First-principles data

h-BN (P63/mmc), -0.75% biaxial strain in the (0001) plane / non-SCC DFTB+LJ (tight binding) / CBM effective mass: 0.56 m0
Sn3MgO4 (Cm, no. 8) / SevenNet-l3i5 (machine-learned potential) / bulk modulus K: 26 GPa
Ga2Al2PAs3 (Cm) / PBEsol / hole effective mass mh* harmonically averaged over directions: 0.178 m0
Ga3ScO6 (Cm, no. 8), ε_biax = +2% in the (001) plane / TPSS / theoretical lowest direct band-gap energy E_dir: 2.787 eV
TaLi2SbO6 (P4/m, no. 83) / PBE / mass density: 5.939 g/cc / average nearest-neighbor distance: 2.063 Å / unit-cell parameter a: 5.410 Å / c-axis length: 3.942 Å / average of the 6 shortest interatomic distances from the Sb site: 1.983 Å
Ba3P4 (Fdd2, no. 43), at the lattice parameters of Sr3P4 / r2SCAN / hole effective mass mh* harmonically averaged over directions: 0.857 m0
WS2, ultrathin sheet, under an in-plane biaxial strain of -2% / revPBE / lowest optical phonon frequency at Γ (imaginary shown as negative): 288.8 cm-1
2H-WTe2 (P63/mmc) / LDA / volume: 24 A^3/atom
Al4Ni3 (C2/m, no. 12), +1% [010] uniaxial strain / PBEsol / density of states N(E) averaged over approximately EF ± 0.2 eV: 0.498 states/eV per atom
HfZr3O8 (Amm2), +1.5% biaxial strain in the (001) plane / PBEsol / unit-cell parameter a: 3.632 Å / lattice parameter b: 7.262 Å / c-axis length: 10.27 Å / mass density: 7.113 g/cc / average nearest-neighbor distance: 2.085 Å / minimum first-shell distance around O: 2.075 Å
ZnMgO2 (Pmma, no. 51), ε_biax = +1% in the (100) plane / PBE+D3(BJ) / static εr: 11
Cd2SSe (P3m1, no. 156) / GLLB-SC / theoretical lowest direct band-gap energy E_dir: 1.517 eV
Sb2O2ClBr, ultrathin sheet, ΔL/L0 = +4.8% along the in-plane direction orthogonal to a shortest lattice vector, other dimensions clamped / LDA / theoretical lowest direct band-gap energy E_dir: 1.700 eV
CuSn2O3 (Cmm2, no. 35) / PBE+D3(BJ) / density of states N(E) averaged over approximately EF ± 0.4 eV: 0.271 states/eV per atom
AlGaP2 (R3m, no. 160) / PBEsol / energy per atom referenced to the P-4m2 atomic arrangement: -0.790 meV per atom
SrCaTi2O6 (Fm-3m) / HSE03 / theoretical lowest direct band-gap energy E_dir: 3.064 eV
SnMoTe4 (P3m1, no. 156) / PET-OMat-S (machine-learned potential) (remark: doubtful: it includes the strain energy of another functional's geometry) / enthalpy of formation: 0.0 eV atom⁻¹
Ni4TbSi (Cmmm, no. 65), ε_biax = +1% in the (001) plane / PBE / maximum first-shell bond length around silicon: 2.430 Å / εzz (z normal to the (001) plane): -0.712 %
hexagonal-diamond Ge (P63/mmc) / PBEsol / unit-cell parameter a: 3.996 Å / c-axis length: 6.582 Å / mass density: 5.299 g/cc / average nearest-neighbor distance: 2.451 Å; vs measured: Ge (P63/mmc): a = 3.986, c = 6.577 Å (nanostructure, synchrotron X-ray diffraction); Ge (diamond, Fd-3m): density = 5.32 g/cm³ (298 K)
Cs2Ag4Cl4IBr (Pm) / PBEsol / volume: 31 A^3/atom
MoVSe5 (I4mm, no. 107) / revTPSS (remark: doubtful: it includes the strain energy of another functional's geometry) / enthalpy of formation: 0.0 eV atom⁻¹
cubic diamond (C) / PBE0@PBE / theoretical band gap Eg: 5.9 eV; vs measured: band gap = 5.6 eV (diamond, 300 K)
Fe2KSb2 (I4/mmm, no. 139) / MACE-MPA-0 (machine-learned potential) / enthalpy of formation: 0.0 eV atom⁻¹
TiHfN (Cmmm, no. 65), -0.5% [100] uniaxial strain / optB88-vdW / volume: 14 A^3/atom
A-type Sc2O3 / r2SCAN / mass density: 4.133 g/cc / average nearest-neighbor distance: 2.107 Å / unit-cell parameter a: 3.376 Å / c-axis length: 5.613 Å / average of the 7 shortest interatomic distances from the Sc site: 2.219 Å; vs measured: Sc2O3 (cubic, Ia-3): density = 3.86 g/cm³ (293 K)
TiNaNBr (R3m, no. 160) / PET-OMat-S (machine-learned potential) / enthalpy of formation: -1.0 eV atom⁻¹
PbRu2SnO6 (P4/mmm) / BLYP (remark: doubtful) / density of states at the Fermi energy: 0.445 states/eV per atom / largest atomic spin magnetic moment: 1.172 μ_B
PbTiSr2O6 (I4/m, no. 87) / SevenNet-0+D3(BJ) (machine-learned potential) (remark: without LO-TO splitting) / highest phonon wavenumber at q = 0 (without LO–TO splitting): 739 cm-1
TaInPb2O6 (P4/mmm, no. 123) / LDA / enthalpy of formation: -2.1 eV atom⁻¹
ScAl3N4 (Pm-3m), +3% uniaxial strain along [110] / PBEsol (remark: without LO-TO splitting) / highest phonon wavenumber at q = 0 (without LO–TO splitting): 723 cm-1
WGe2 (I4/mmm, no. 139), under 4.5 GPa / r2SCAN / lowest optical phonon frequency at Γ (imaginary shown as negative): 176.3 cm-1
AuCr2 (I4/mmm, no. 139) / PBEsol (remark: doubtful) / enthalpy of formation: 0.3 eV atom⁻¹